Calculated properties

MgCu2SiS4 (Pmn21) was studied in DD-r2SCANH, where its theoretical E_gap equals 3.33 eV. Measurements on it find a band gap of 3.2 eV (powder, UV/Vis/NIR diffuse reflectance). Within rVV10, WSnS2Se2 (P-6m2, #187) (remark: without LO-TO splitting) is found to have a highest-frequency Γ mode without LO–TO splitting of 390 1/cm. Within Tersoff (force field), silicon(IV) oxide (SiO2) (C2, #5) (-2.4% biaxial strain in the (010) plane) is found to have a strain energy of 6.622 meV/atom and a direction-averaged in-plane stress σip (positive for tension) of -2.657 GPa. Ti2Bi5S12 (C2/m, #12) was studied in r²SCAN, where its density of states within about 0.4 eV of the Fermi energy equals 0.430 states/eV per atom. Within PBEsol, Zn2Ge2P2SbAs (P1, #1) (+2.4% biaxial strain in the (001) plane, other dimensions held) is found to have a lowest optical-branch frequency at the BZ center (negative for an imaginary mode) of 71.77 1/cm. ScAg2Al3 (P6/mmm, #191) (on the lattice of ScCu2Al3) was studied in PET-OMat-S (machine-learned potential), where its lowest optical-branch frequency at the BZ center (negative for an imaginary mode) equals -89.96 1/cm. Sc2Zr2Ag (I4/mmm, #139) was studied in r²SCAN, where its lowest optical-branch frequency at the BZ center (negative for an imaginary mode) equals 80.37 1/cm. In2Ga2AsBi3 (Pmm2, #25) was studied in PET-OMat-S (machine-learned potential), where its formation energy per atom equals 0.00 eV/atom. Within r²SCAN, wurtz-stannite Cu2CdSiS4 (-0.75% uniaxial strain along [010]) is found to have a mean atomic volume of 19.1 Å^3/atom. When unstrained Cu2CdSiS4 (Pmn21) is measured, the volume is 19.24 Å³/atom (diffraction). MgK2ZnH5F (I4mm, #107) was studied in PET-MAD-S 1.6 (machine-learned potential), where its G_VRH equals 28.38 GPa, its E_Hill equals 69.14 GPa, its Γ-point frequency of the computational cell's topmost phonon branch equals 1397 1/cm, its Poisson's ratio (Hill) equals 0.218, its aggregate compressional wave velocity VP equals 5.490 km/s and its aggregate shear-wave velocity VS equals 3.296 km/s. LiBaAs (P-6m2, #187) was studied in HSE06, where its theoretical min. direct gap equals 1.246 eV. Ti2V3Cr (R-3m) was studied in MACE-MPA-0 (machine-learned potential) (remark: doubtful: it relaxed to a cell whose proportions differ from the given one's by over 8%), where its formation energy per atom equals -0.01 eV/atom. Within r2SCAN+SOC, VIr (Pmma) is found to have a mean atomic volume of 13.7 Å^3/atom. Experiment gives VIr (P4/mmm) a volume of 13.79 Å³/atom (diffraction). Within N12-SX, NbIrPb (F-43m, #216) (on the lattice of NbIrSn) is found to have a theoretical min. direct gap of 2.235 eV. Pd4InGaAl4 (C2/m, #12) (at 9 GPa) was studied in HSE06, where its mean atomic volume equals 15.8 Å^3/atom. Within PET-OMAD-S+D3(BJ) (machine-learned potential), Al4As3Sb (Pmm2) is found to have a B0 of 67 GPa. CsNaS (R-3m) was studied in PET-OMAD-S (machine-learned potential), where its lowest optical-branch frequency at the BZ center (negative for an imaginary mode) equals 45.12 1/cm. Al4PSb3 (P3m1, #156) was studied in HSE06, where its theoretical E_gap equals 0.79 eV. TiNbVW (F-43m, #216) was studied in PET-OMAD-S (machine-learned potential), where its aggregate compressional wave velocity VP equals 4.556 km/s, its aggregate shear-wave velocity VS equals 1.700 km/s and its Debye temperature from elastic constants equals 230.5 K. Within HSE06, MgCd2O3 (Cc) is found to have a theoretical E_gap of 2.01 eV. Within PET-OMat-S (machine-learned potential), cubic zinc dioxide is found to have a lowest optical-branch frequency at the BZ center (negative for an imaginary mode) of 118.6 1/cm. Within PBEsol, TiMo7 (Cmmm, #65) is found to have a theoretical E_gap of 0.00 eV. Within MACE-MPA-0+D3(BJ) (machine-learned potential), LiNbOsSi (F-43m, #216) is found to have a lowest optical-branch frequency at the BZ center (negative for an imaginary mode) of 183.7 1/cm. Within BEEF-vdW, Al5As3Sb2 (Imm2, #44) is found to have a mean atomic volume of 26.3 Å^3/atom.